Computed values

* PbGeTe3 (R-3): r²SCAN+rVV10 atomic volume 32.5 Å^3/atom
* HgB2S4 (P2_1/c, No. 14): r²SCAN+rVV10 atomic volume 20.6 Å^3/atom
* LiCo4O8 (F-43m, No. 216): r²SCAN atomic volume 9.5 Å^3/atom
* Li3Ge (Cmmm, No. 65): GGA-PBE atomic volume 16.4 Å^3/atom
* Ag2BeBr4 (I-42m, No. 121): r²SCAN+rVV10 atomic volume 28.1 Å^3/atom
* Mn2Au (P6/mmm, No. 191): GGA-PBE atomic volume 14.7 Å^3/atom [expt.: Mn2Au (I4/mmm): volume 15.76 Å³/atom (diffraction)]
* Sr2InTaO6 (Fm-3m, No. 225): HSE atomic volume 13.6 Å^3/atom [expt.: volume 13.84 Å³/atom (diffraction)]
* Sr2FeAuO6 (C2/m, No. 12): r²SCAN+U atomic volume 12.3 Å^3/atom
* K2Mg2TeO6 (P63/mcm): r²SCAN+rVV10 atomic volume 13.4 Å^3/atom
* LaLuSeS2 (Pnma, No. 62): GGA-PBE atomic volume 24.8 Å^3/atom
* Tl2Ta4O11 (R32, No. 155), without spin polarization: GGA-PBE atomic volume 13.0 Å^3/atom
* Tm2O2Se (P-3m1, No. 164): r²SCAN atomic volume 16.4 Å^3/atom